Calculated properties

At the r²SCAN level, Sn3AsO4F3 (space group R3, no. 146) shows a calculated energy band gap of 3.91 eV.

At the WC level, Cu3Ca2As (space group R-3m, no. 166) (remark: doubtful: it includes the strain energy of another functional's geometry) shows a ΔE_f of -0.31 eV/atom.

At the GGA-PBEsol level, PtNiCo2W2Ti2 (space group Cmmm, no. 65) (+0.5% equibiaxial strain in (001)) shows an average volume per atom of 13.3 Å³ per atom.

Measurements on Ar (Fm-3m) find a band gap of 14.2 eV (fcc). According to DD-r2SCANH, fcc Ar (space group Fm-3m) has a calculated E_g^dir of 14.28 eV.

At the HSE06 level, Al2Cu3RhHf2 (space group P3m1, no. 156) shows a calculated energy band gap of 0.00 eV.

According to optB88-vdW, Ti4IrNiAl6 (space group Imm2) (remark: doubtful: it includes the strain energy of another functional's geometry) has a ΔE_f of -0.53 eV/atom.

Measurements on MnSi (P213) at ambient pressure find a volume of 11.82 Å³/atom (diffraction). According to GGA-PBEsol, B20 MnSi (space group P213) (at 10 GPa) has an average volume per atom of 10.7 Å³ per atom.

At the GGA-PBEsol level, ordered SrNiSn0.5Si1.5 (space group Cm, no. 8) (-0.75% [100] uniaxial strain) shows an average volume per atom of 19.1 Å³ per atom.

Experimentally, CF4 (C2/c) has a volume of 13.32 Å³/atom (diffraction). According to rev-vdW-DF2, CF4 (space group Fdd2) (remark: doubtful) has an average volume per atom of 13.1 Å³ per atom.

At the PET-OMAD-S (machine-learned potential) level, Ag2ZnSiS4 (space group Pc) (+3% uniaxial strain along [010]) shows an average volume per atom of 20.4 Å³ per atom.

At the r²SCAN level, Li3Ni7 (space group C2/m, no. 12) (remark: doubtful: it includes the strain energy of another functional's geometry) shows a ΔE_f of 0.09 eV/atom.

According to r²SCAN, Al4B2N2As3P (space group P1, no. 1) (P = 15 GPa) has an E_onset (α = 10 μm⁻¹) of 2.853 eV, a R(589 nm) of 28.00 %, a refractive index at 589 nm of 3.245, an optical extinction coefficient at a wavelength of 589 nm of 0.088, a refractive index at 193 nm of 2.600 and an optical extinction coefficient at a wavelength of 193 nm of 2.582.

According to PET-OMat-S (machine-learned potential), Al6NiRh3 (space group Amm2, no. 38) has a ΔE_f of -0.78 eV/atom.

According to PET-OMat-S (machine-learned potential), Al7MgCaSr (space group P-4m2, no. 115) has a minimum optical phonon frequency ω_min at the Γ point (imaginary modes negative) of 28.72 cm-1.

According to MS1, Mo2ZrSe2Te4 (space group P3m1, no. 156) has a calculated energy band gap of 0.00 eV.

At the GGA-PBEsol level, Zn4Au5Si (space group P4/mmm, no. 123) shows an average volume per atom of 15.5 Å³ per atom.

According to GGA-PBEsol, FeNaClBr3 (space group P1, no. 1) (lattice fixed to that of AgFeClBr3) has a highest spin magnetic moment among all atomic sites of 3.630 μ_B.

At the r²SCAN level, Co4NiGe2 (space group R-3m, no. 166) (-0.75% equibiaxial strain in (0001)) shows a magnetic moment of 0.39 Bohr magnetons per atom.

According to MACE-MPA-0 (machine-learned potential), NiCaO3 (space group Pm-3m, no. 221) has a minimum optical phonon frequency ω_min at the Γ point (imaginary modes negative) of -86.24 cm-1.

According to GGA-PBEsol, Al2Ga3N4Sb (space group Cm, no. 8) (+2% equibiaxial strain in (001)) has an average volume per atom of 13.5 Å³ per atom.

At the MVS level, VTa2O6 (space group P4_2/mnm, no. 136) (remark: not the ground state) shows a magnetic moment of 0.33 Bohr magnetons per atom.

According to PET-OMat-S (machine-learned potential), TiSb (titanium monoantimonide) (space group P2_13, no. 198) (lattice fixed to that of ZrSb) has a longitudinal acoustic velocity (polycrystalline average) of 3.754 km/s, a S-wave velocity of the polycrystalline material of 2.119 km/s and an elastic Debye temperature θ_D of 247.0 K.

According to mBEEF, ZnRh2Ba2 (space group Immm, no. 71) (remark: doubtful: it includes the strain energy of another functional's geometry) has a relative energy E_rel (reference: R-3m structure) of 59.82 meV per atom.

In the lab, C6H8O2 (C2/c) at ambient pressure shows a volume of 9.31 Å³/atom (150 K, diffraction). According to r2SCAN+D3(BJ), C6H8O2 (space group C2/c, no. 15) (P = 4 GPa) has an average volume per atom of 7.3 Å³ per atom.